First-principles data

r²SCAN run on RuNiAgAl2 (No. 107), biaxially strained by +0.75% in the (001) plane finished: volume = 13.7 Å3/atom
GGA-PBEsol run on Cd2HgZn2Se5 (R3m) (remark: doubtful) finished: in-plane (⊥ c) lattice thermal conductivity at 300 K = 2.276 W/m-K, c-axis component of the lattice thermal conductivity tensor at 300 K = 0.993 W/m-K, average lattice thermal conductivity of the isotopically pure crystal at 300 K = 1.877 W/m-K
LAK run on RbCdYBr5Cl (No. 1) (remark: doubtful) finished: directionally averaged hole effective mass (harmonic mean) = 3.646 mₑ
MACE-MPA-0 (machine-learned potential) run on Rb3KI4 (No. 65), -3% equibiaxial strain in (001), other strain components zero finished: E(ε) − E(0) = 7.010 meV per atom, mean biaxial stress (tension positive) = -0.807 GPa
r²SCAN run on ZnPbSn2P3Sb (No. 1) finished: E_f = -0.02 eV/atom
r2SCAN-L run on MgCaTe2 (P4/mmm) finished: directionally averaged hole effective mass (harmonic mean) = 0.320 mₑ
PBE0-1/3 run on MgAlGaO4 (Cmc21) finished: largest normal-mode wavenumber at the simulation cell's Brillouin-zone center = 797.9 cm-1, energy relative to the composition-weighted average of MgAl2O4 and MgGa2O4 in their Cmcm forms = 6.024 meV per atom
PET-OMat-S (machine-learned potential) run on GaAlSb2 (Pmm2) finished: volume = 30.1 Å3/atom
DD-RSH-CAM run on anatase-type ZrO2 (No. 141) finished: calculated energy band gap = 6.92 eV [experiment: ZrO2 (phase not stated): band gap = 5.8 eV (gate oxide)]
PET-OMAD-S (machine-learned potential) run on hexagonal NiS finished: bulk elastic modulus = 145 GPa [experiment: bulk modulus = 156 GPa (NiAs type, isothermal, powder XRD)]
r²SCAN run on NbPt (No. 123) finished: DOS near E_F (about ±0.2 eV) = 0.548 states/eV per atom, average electron speed at the Fermi level = 6.524 10⁵ m/s
r2SCAN+D3(BJ) run on TeAsI (No. 186) finished: wavenumber of the lowest-lying optical phonon at the Brillouin zone centre (negative if imaginary) = 19.28 cm-1
Stillinger-Weber (force field) run on zinc-blende CdS (F-43m), +2% biaxial strain in the (111) plane finished: volume = 25.6 Å3/atom [experiment: unstrained CdS (F-43m): volume = 24.81 Å³/atom (diffraction)]
AFQMC run on Mg2CdO3 (No. 15) finished: E_coh = 4.451 eV/atom
PBEsol+D3(BJ) run on Al4BP5 (No. 119) finished: calculated E_g^dir = 0.942 eV
r²SCAN run on NaNbS3 (No. 148) finished: E_f = -1.20 eV/atom
SCAN run on Rh2CdHg3 (Cmmm) finished: calculated energy band gap = 0.00 eV
r²SCAN run on FeAuF6 (No. 148), biaxially strained by +1.6% in the (10-10) plane (remark: without LO-TO splitting) finished: maximum zone-center phonon frequency (no LO-TO splitting) = 509 cm-1
vdW-DF run on NaTaF6 (P42/mcm) (remark: doubtful) finished: electron effective mass = 6.29 mₑ
SevenNet-l3i5 (machine-learned potential) run on Cd2OSe (No. 62) finished: volume = 21.5 Å3/atom
GGA-PBEsol run on Nb4W (No. 2) finished: a-axis lattice constant = 3.229 Å, b-axis length = 5.386 Å, c lattice constant = 5.393 Å, crystallographic density D_x = 10.81 g/cc, average nearest-neighbor distance = 2.782 Å, average distance d_avg from W to the 8 nearest atoms = 2.783 Å
r²SCAN run on orthorhombic ZrMo2O8, biaxially strained by -1.6% in the (001) plane finished: maximum first-shell bond length around oxygen = 2.058 Å, relative change in the (001) interplanar spacing = 1.211 %
LDA run on KLiTe (No. 194) finished: wavenumber of the lowest-lying optical phonon at the Brillouin zone centre (negative if imaginary) = 57.89 cm-1, average ε_∞ = 4.626, mean long-wavelength refractive index = 2.151, refractive index difference n_e − n_o = 0.008
PET-OMAD-S (machine-learned potential) run on MgZrZn2 (Amm2) finished: E_f = -0.16 eV/atom
GGA-PBEsol run on Cd2Sn2AsSb3 (C2) (remark: without LO-TO splitting) finished: maximum zone-center phonon frequency (no LO-TO splitting) = 205 cm-1
MS2 run on SnGeSi4 (I-4m2) finished: E_f = 0.11 eV/atom
HSE run on TiInSn (Cmcm) finished: calculated energy band gap = 0.00 eV
PBEsol+DMFT run on WFe4 (No. 69) finished: long-time d-shell moment in the paramagnet (maximum over sites) = 2.010 Bohr magnetons, instantaneous d-shell moment (maximum over sites) = 2.474 Bohr magnetons
HSE06+D3(BJ) run on ZrMo3S5Te3 (No. 156) finished: stiffness matrix element C13 = 17.31 GPa, stiffness matrix element C33 = 94.70 GPa, stiffness matrix element C44 = 27.31 GPa, maximum local spin moment = 0.351 Bohr magnetons, Poisson's ratio (Hill) = 0.250
MACE-MPA-0 (machine-learned potential) run on Sc2SnGeO7 (No. 8) finished: E_f = -2.62 eV/atom
HSE run on WPt3 (No. 123) finished: DOS near E_F (about ±0.2 eV) = 0.484 states/eV per atom, average electron speed at the Fermi level = 7.348 10⁵ m/s
optB86b-vdW run on BaInN (No. 129) finished: volume = 23.6 Å3/atom